Calculations on Y3TiO6 in P-62m, no. 189 (ε_biax = +2.25% in the (0001) plane) with r²SCAN yield a volume of 18 Å³ per atom.

With GGA-PBE, we obtain for ordered ZnS0.625Se0.375 in P3m1, no. 156 a formation energy of -0.8 eV per atom.

With GGA-PBE, we obtain for Hf2Ta3WC6 in Cm, no. 8 (ε_biax = +2% in the (001) plane) a lattice constant a of 14.17 Å, a lattice constant b of 3.256 Å, a lattice constant c of 6.313 Å, a density of 13.57 g/cm³, a mean distance to the nearest neighbour of 2.250 Å and a shortest distance from Hf to its first shell of neighbours of 2.265 Å.

With SCAN, we obtain for ZrTaTi2Ge2Si6 in C2 a density of states within about 0.4 eV of the Fermi level of 0.268 states/eV per atom.

Calculations on wurtzite indium monophosphide with GGA-PBE yield a calculated smallest direct gap of 0.502 eV. As measured, InP (P63mc) has a band gap of 1.42 eV (nanostructure, 300 K, photoluminescence).

Calculations on YReOs2Si2 in Cmmm (at 4.5 GPa) with GGA-PBE yield a density of states within about 0.2 eV of the Fermi level of 0.698 states/eV per atom.

Calculations on AgCuBr2 in P3m1, no. 156 (ε_biax = +1% in the (0001) plane) with PET-OMat-S (machine-learned potential) yield a volume of 27 Å³ per atom.

Calculations on AlB5N6 in Amm2, no. 38 (at 2 gigapascals) with GFN1-xTB (tight binding) yield a mean electron effective mass of 1.21 electron masses.